Within PET-OMAD-S (machine-learned potential), orthorhombic ordered InTe<sub>0.5</sub>Se<sub>0.25</sub>S<sub>0.25</sub> (Fmm2) (remark: without LO-TO splitting) is found to have a maximum zone-center phonon frequency (no LO-TO splitting) of 291 1/cm.
Within BLYP, Ba3HfF10 (Pmmm) (remark: doubtful) is found to have a harmonic mean of the directional hole effective masses of 2.529 mₑ.
Within DFT-PBEsol, trigonal AlBN<sub>3</sub>Sc (P3m1) (remark: without LO-TO splitting) is found to have a maximum zone-center phonon frequency (no LO-TO splitting) of 1037 1/cm.
wurtzite GaP (P63mc) was studied in GLLB-SC, where its calculated bandgap equals 2.25 eV. When GaP (wurtzite, P63mc) is measured, the band gap is 2.13 eV (nanostructure, 4 K).
orthorhombic AgCoSi<sub>2</sub> (Pmn2<sub>1</sub>) (fixed CoCuSi<sub>2</sub> cell) was studied in DFT-PBE, where its mean nearest-neighbour (NN) spacing equals 2.278 Å and its Ag-site bond length averaged over the 10 nearest neighbours equals 2.540 Å.
orthorhombic Sn<sub>2</sub>Ti<sub>2</sub>Zn<sub>2</sub>Zr (Fmmm) (under biaxial strain of -3% in the (010) plane, other dimensions fixed) was studied in DFT-PBE, where its E<sub>strain</sub> equals 31.04 meV/atom and its direction-averaged in-plane stress σ<sub>ip</sub> (positive for tension) equals -9.275 GPa.
Within SevenNet-l3i5 (machine-learned potential), trigonal CNRuV (P3m1) is found to have a cell volume per atom of 9.7 Å^3/atom.
orthorhombic N<sub>2</sub>TiV (Pmm2) ((010) plane strained biaxially by +2%) was studied in DFT (LDA), where its cell volume per atom equals 9.0 Å^3/atom.